Calculated properties

Crystal  Space group  System  Method  Remark  Result  measured
VW2NbSi4  Pmm2  -  DFT (PBEsol)  doubtful: it relaxed to a cell whose proportions differ from the given one's by over 8%  V/N 14.4 Å³ per atom  -
BNbRu3  Pm-3m  -  MS2  -  DOS within ~0.2 eV of EF 0.296 states/eV per atom  -
CsF5K2Rb2  C2/m  -3% axial strain along [001] at fixed cross-section  revPBE0  -  calculated E_gap 8.82 eV  -
GaHf2Sb3  P-4m2  under 3 GPa pressure  DFT (PBEsol)  without LO-TO splitting  ω_max(Γ) 213 cm-1  -
Cd3Hg2Se5  I-4m2  +2% uniaxial strain along [100]  HSE12  -  V/N 29.2 Å³ per atom  -
C2Hf3N2Ti  P4mm  -  HSE06 hybrid DFT  -  V/N 11.5 Å³ per atom  -
O8P2SnSr  P-3  -  HSE06 hybrid DFT  -  minimum optical phonon frequency ω_min at the Γ point (imaginary modes negative) 41.49 cm-1  -
Ag3Au  I4/mmm  biaxially strained by -1% in the (001) plane  EAM (force field)  without LO-TO splitting  ω_max(Γ) 172 cm-1  -
Au2MgMo  P4/mmm  -  DFT (PBEsol)  -  ρ × λ (directional average) 9.677 10⁻¹⁶ Ω m²; basal-plane resistivity scaling figure of merit (ρ0λ) 7.768 10⁻¹⁶ Ω m²; bulk resistivity × MFP, c direction 19.03 10⁻¹⁶ Ω m²; νH 0.352; longitudinal sound velocity vl (polycrystalline) 4.076 km/s; S-wave velocity of the polycrystalline material 1.946 km/s  -
Cd2MgO7Zn4  Cm  biaxially strained by -0.5% in the (001) plane  DFT (PBEsol)  -  strain energy 0.393 meV atom⁻¹; direction-averaged in-plane stress σip (positive for tension) -1.223 GPa  -
CuSi2Zr  P4/nmm  -  MS-B86bl  -  DOS within ~0.2 eV of EF 0.407 states/eV per atom  -
L10 AuCu  P4/mmm  -2.4% uniaxial strain along [001], other dimensions held  r2SCAN meta-GGA  -  DOS within ~0.2 eV of EF 0.282 states/eV per atom  -
ZnHfN2  I-42d  +0.8% biaxial strain in the (001) plane  GW (G0W0 from HSE06)  -  calculated E_gap 3.42 eV  -
O2SSc2  Immm  -  MACE-MPA-0 (machine-learned potential)  -  V/N 16.0 Å³ per atom  O2SSc2 (P63/mmc): volume 13.43 Å³/atom (diffraction)
BiMg2SbSr  P3m1  -  TM  -  CBM effective mass 0.30 m_0  -
InAl3P4  Pm  -  PET-OMAD-S (machine-learned potential)  -  shear modulus (VRH average) 37.60 GPa; polycrystalline Young's modulus (Hill) 97.08 GPa; νH 0.291; Vickers hardness (empirical model) 5.677 GPa; longitudinal sound velocity vl (polycrystalline) 6.444 km/s; S-wave velocity of the polycrystalline material 3.498 km/s  -